Calculated properties

PBE+D3(BJ) gives a neutral vacant sulfur site (Va_S) in cubic indium zinc sulfide (Fd-3m, No. 227) (28-atom cell, from the pure elements) (remark: doubtful: it includes the strain energy of another functional's geometry) a defect formation energy of 2.8 eV.

PET-OMat-S (machine-learned potential) gives the (0001) surface of Ru2Ir (P-3m1, No. 164) (13.2 Å film) a surface energy of 2.7 J/m2.

PBEsol gives the (010) surface of SnGeSi4 (Imm2) (4.0 Å film, hydrogen-capped) an electron affinity of 3.3 eV.

In the lab, Co3In2S2 (R-3m) shows a = 5.317, c = 13.656 Å (powder XRD). PBEsol predicts that Co3In2S2 (R-3m) has a lattice constant a of 5.237 Å and a lattice constant c of 13.38 Å.

HSE06 gives a neutral Bi-on-Se antisite (site 2 of 4) in a sheet of BiSb3Se4Te2 (20-atom cell) (remark: doubtful) an electron affinity of 5.0 eV.

r2SCAN+rVV10 predicts that an atomically thin sheet of HfZrN2I2 (R3m, No. 160) (1 layer) (remark: doubtful) has an electron affinity of 4.2 eV.

PET-OMAD-S (machine-learned potential) gives a bismuth atom occupying a lead lattice site (Bi_Pb) in In4Sn3Pb (I-42m, No. 121) (1 in 4) a substitution energy of -0.2 eV.

PBEsol gives Ti2Zn3Rh3 (Fmmm) a density of 9.017 g/cm³, a mean distance to the nearest neighbour of 2.597 Å, a lattice constant a of 6.461 Å, a lattice constant b of 8.136 Å, a lattice constant c of 8.416 Å and a mean distance from Rh to its 12 nearest neighbours of 2.725 Å.

LDA predicts that the (110) surface of Ti2GaAl (Pmmm, No. 47) (6.9 Å film) (remark: doubtful: it includes the strain energy of another functional's geometry) has a surface energy of 1.9 J/m2.

HSE06 predicts that a sheet of ScBiSb2Se3Te3 (Pm) (1 layer) has a computed band gap of 1.3 eV.

PBE predicts that the (10-10) surface of Sc2Pb (P63/mmc, No. 194) (8.9 Å film) has a computed band gap of 0.0 eV.

PBE gives the (11-20) surface of CoAuIn4 (R-3m) (9.1 Å film) a mean distance to the nearest neighbour of 2.654 Å, a distance between the film's outermost nuclei of 7.110 Å and a shortest distance between two atoms of 2.599 Å.

In the lab, MgO (Fm-3m) shows an ionisation energy of 6.7 eV (MIES). vdW-DF-C09 gives the (11-20) surface of wurtzite magnesia (9.9 Å film) an ionization energy of 5.5 eV.

AM05 gives a neutral vacant aluminum site (Va_Al) in InGa2AlO6 (R3, No. 146) (40-atom cell) a net spin moment of the cell of 2.999 μB and a largest spin moment on one atom of 0.403 μB.

PBE gives Mn2IrAu (P4/mmm, No. 123) (remark: not the ground state) a density of states within about 0.2 eV of the Fermi level of 1.010 states/eV per atom, a mean Fermi velocity of 2.874 10⁵ m/s, a spin polarisation near the Fermi level of 16.38 % and a largest spin moment on one atom of 3.513 μB.

When undoped TiO2 (anatase, I41/amd) is measured, the band gap is 3.2 eV. SCAN predicts that a fluorine atom occupying an oxygen lattice site (F_O) in TiO2 (titania) (P6422, No. 181) (16.7% F) has a computed widest gap near the Fermi level of 3.615 eV and a computed gap between filled and empty levels of 0.000 eV.

WC predicts that a magnesium atom occupying an indium lattice site (Mg_In) (site 2 of 2) in In5GaN6 (P31m, No. 157) (1 in 15) (remark: doubtful: it includes the strain energy of another functional's geometry) has a substitution energy of -0.3 eV.

PBE+D3(BJ) predicts that NbWS4 (R3m) has a density of states within about 0.4 eV of the Fermi level of 0.358 states/eV per atom.

PBE predicts that the (11-20) surface of HfSiC2 (P3m1) (5.0 Å film) has a surface energy of 1.8 J/m2.

r2SCAN gives InGa4P2Sb3 (Imm2, No. 44) (remark: doubtful: the gap is so narrow that the bands may be inverted) a hole mass (harmonic mean over directions) of 0.078 m_e.

PET-MAD-S 1.6 (machine-learned potential) gives a neutral vacant lanthanum site (Va_La) in LaIrIn5 (P4/mmm, No. 123) (28-atom cell, from the pure elements) a defect formation energy of 3.0 eV.

PBEsol predicts that the (100) surface of LaCuOSe (lanthanum copper oxyselenide) (P4/nmm, No. 129) (4.0 Å film) has an electron affinity of 2.9 eV.

Experimentally, NaBiS2 (alloy, Fm-3m) has a band gap of 1.4 eV (nanostructure, optical absorption). HSE06@PBE predicts that NaBiS2 (sodium bismuth sulfide) (I41/amd, No. 141) (remark: doubtful: the k-points may have missed a band edge, or a crossing of bands) has a computed band gap of 1.1 eV.

r2SCAN predicts that the (010) surface of Sc3InAlN5 (Cm, No. 8) (4.5 Å film) has an electron affinity of 1.9 eV.